Simulation summary

Calculations on Li$_{2}$MnF$_{4}$ in Cmmm (ε$_{biax}$ = -1% in the (001) plane) with DFT-PBEsol yield a net magnetization of 0.71 μB/atom.
Calculations on CoNi$_{2}$Cu in P2/m with DFT-PBE yield a net magnetization of 0.67 μB/atom.
With DFT-PBEsol, we obtain for V$_{3}$PdCd$_{8}$ in P4/mmm (remark: not the ground state) a net magnetization of 0.71 μB/atom.
With SCAN, we obtain for Pb2TiTaO6 in P4/mmm (+0.8% uniaxial strain along [110]) (remark: doubtful) a net magnetization of 0.07 μB/atom.
Calculations on TiV$_{3}$O$_{8}$ in P2/m (ε$_{biax}$ = -1.5% in the (001) plane) with DFT-PBEsol yield a net magnetization of 0.25 μB/atom.
Calculations on RbCsCuBr$_{4}$ in I$\bar{4}$m2 with DFT-PBEsol yield a net magnetization of 0.14 μB/atom.
Experiment gives MnCr2O4 (Fd-3m) a saturation moment per atom of 0.1714 μB (net low-temperature moment based on neutron diffraction). With DFT-PBEsol, we obtain for MnCr$_{2}$O$_{4}$ in F$\bar{4}$3m (+2% equibiaxial strain in (001), other strain components zero) a net magnetization of 0.86 μB/atom.
With DFT-PBE, we obtain for Fe$_{3}$Ni$_{3}$Si$_{2}$ in Pmmm (ε$_{biax}$ = -1% in the (100) plane) a net magnetization of 0.81 μB/atom.